Computed values

In2GaAlO6 (Cm) by HSE06@PBE -> computed electronic band gap 3.46 eV
Se2S (C2), -2% biaxial strain in the (001) plane by PBE+D3(BJ) -> total energy per atom referenced to zero strain 1.727 meV per atom, average in-plane stress (tensile positive) -0.547 GPa
zabuyelite (Li2CO3) by DFT-PBEsol -> a-axis lattice constant 8.353 angstrom, b 4.990 angstrom, c-axis lattice parameter 6.138 angstrom, density 2.108 g/cm³, average nearest-neighbour interatomic distance 1.492 angstrom, β (conventional cell) 114.5 deg; vs measured: a = 8.345, b = 4.975, c = 6.16 Å (4 K, neutron powder diffraction, on the paper's own axes), density 2.11 g/cm³ (273 K)
S2MoO9 (P4/mmm) by DFT-PBEsol -> cell volume per atom 11.7 Å³/atom
Cd8Se3Te5 (Pm), Pm order with 54% unlike pairs by DFT (r2SCAN) -> heat of formation -0.62 eV per atom
intermetallic Ag3Bi (Pm-3m, no. 221) by PET-OMAD-S (machine-learned potential) -> bulk modulus B0 82 GPa
In3GaP4 (indium gallium phosphide) (Pmm2, no. 25) by PBE+D3(BJ) -> directionally averaged hole effective mass (harmonic mean) 0.153 mₑ
TiNbCrN3 (titanium niobium chromium nitride) (P3m1, no. 156) by DFT-PBEsol -> density 6.898 g/cm³, average nearest-neighbour interatomic distance 2.087 angstrom, a-axis lattice constant 3.005 angstrom, c-axis lattice parameter 7.228 angstrom, average distance from the Cr site to its 6 nearest neighbors 2.056 angstrom